DFT results

L12 GaPt<sub>3</sub>; optPBE-vdW (remark: doubtful: it includes the strain energy of another functional's geometry); formation enthalpy -0.39 eV/atom [measured: formation enthalpy = -165 kJ/mol (powder, direct synthesis calorimetry at 1373 K)]
CdZnS2 (R3m); PBEsol; electron effective mass 0.14 m_0
PtPdSe<sub>4</sub> (Pca2<sub>1</sub>), 2/2 SL; TASK; electronic DOS in a window of about ±0.4 eV centered on the Fermi energy 0.573 states/eV per atom
Ti<sub>3</sub>Ta<sub>3</sub>Ge<sub>2</sub> (R-3), 2/2 SL; PET-MAD-S 1.6 (machine-learned potential); K<sub>0</sub> 134 GPa
InN (F-43m); HSE06; computed band gap 0.50 eV [measured: band gap = 0.61 eV (zincblende, direct)]
Cd<sub>2</sub>Ag<sub>2</sub>ScLaP<sub>4</sub> (P3m1), 2/2 SL; HSE06; atomic volume 20.9 Å³/atom
Ta2V2GeSi (P4mm); LAK; computed band gap 0.00 eV
Ca2MgH6 (P-3m1); PBEsol (remark: doubtful); electron effective mass 0.43 m_0
Ru<sub>2</sub>TiTa (Pccm), 2/2 SL; r²SCAN; ρ 11.61 g/cm³; average nearest-neighbor distance 2.556 Å; unit-cell edge length a 6.312 Å; cell length b 8.822 Å; c-axis lattice parameter 4.429 Å; average distance from Ta to its 14 nearest neighbors 2.904 Å
Pt<sub>2</sub>Mo (I4/mmm); SevenNet-l3i5 (machine-learned potential) (remark: doubtful: it relaxed to a cell whose proportions differ from the given one's by over 8%); K<sub>0</sub> 242 GPa
D022 NbPd3 (I4/mmm); WC; electronic DOS in a window of about ±0.4 eV centered on the Fermi energy 0.512 states/eV per atom
AgCuCaSr<sub>3</sub>Sb<sub>2</sub> (Pm), 2/2 SL; PBEsol; formation enthalpy -0.61 eV/atom
Co<sub>2</sub>TiTa (P4/mmm), 1/1 SL; LDA; magnetic moment 0.00 μB/atom
LiNbO3-type TiMgO<sub>3</sub> (R3c); r²SCAN; hole eff. mass (directional harmonic avg.) 1.927 m_0
AlScAg<sub>2</sub>O<sub>4</sub> (P2/c), 2/2 SL; AK13; computed band gap 2.33 eV
Au<sub>2</sub>Ag<sub>2</sub>Pd (Pmmm), 1/1 SL; PET-OMAD-S (machine-learned potential); atomic volume 16.2 Å³/atom
LaCaTeSe (P4/mmm), 1/1 SL; WC; electronic DOS in a window of about ±0.4 eV centered on the Fermi energy 0.389 states/eV per atom
ZnMgC (P4/mmm), 2/2 SL; TM; electron effective mass 0.31 m_0
GaAgPt<sub>2</sub> (P4/mmm); r²SCAN; formation enthalpy -0.43 eV/atom
3R-TaSe<sub>2</sub>; PBEsol; electronic DOS in a window of about ±0.4 eV centered on the Fermi energy 0.657 states/eV per atom
NbSeS (R3m), 1 + 1 superlattice; rVV10; K<sub>0</sub> 49 GPa
Ca<sub>3</sub>SiO (Pm-3m); AM05; atomic volume 20.4 Å³/atom [measured: Ca3SiO (Pnma): volume = 20.98 Å³/atom (diffraction)]
ordered CaZn<sub>0.5</sub>Cd<sub>0.5</sub>P (P2/m), 2/2 SL; vdW-DF3-opt1; computed band gap 0.85 eV
Ag2Sb2TeSe (Pmc21), 1 + 1 superlattice; LDA; electronic DOS in a window of about ±0.4 eV centered on the Fermi energy 0.136 states/eV per atom
La2AgAuO4 (P-1), 1 + 1 superlattice; PBEsol+D3(BJ) (remark: doubtful: it includes the strain energy of another functional's geometry); formation enthalpy -2.14 eV/atom
NiAs-type ScTe; LDA; computed band gap 0.00 eV
AuNi<sub>2</sub>La<sub>2</sub> (Cmmm); PBEsol; electronic DOS in a window of about ±0.4 eV centered on the Fermi energy 0.749 states/eV per atom
MnCuNaTeSe (P3m1), 2/2 SL; HSE06; computed band gap 0.95 eV
ordered Cs<sub>0.5</sub>Rb<sub>0.5</sub>ZnSb<sub>0.5</sub>P<sub>0.5</sub> (P3m1), 1/1 SL; CAM-B3LYP (remark: doubtful: differences from other cells or methods may come from unequal k-meshes, smearings or other settings); computed band gap 2.77 eV
ZrTiMn2Co2Ga2 (P-4m2), 1 + 1 superlattice; mBEEF (remark: doubtful); electronic DOS in a window of about ±0.4 eV centered on the Fermi energy 0.785 states/eV per atom; spin polarization P close to the Fermi level -32.58 %; largest local spin magnetic moment μ<sub>spin</sub> 3.378 Bohr magnetons
RhMn<sub>3</sub>Ti<sub>4</sub> (P4/mmm); OFR2; computed band gap 0.00 eV
Ni<sub>2</sub>YbAs<sub>2</sub> (I4/mmm); PET-OMat-S (machine-learned potential); K<sub>0</sub> 117 GPa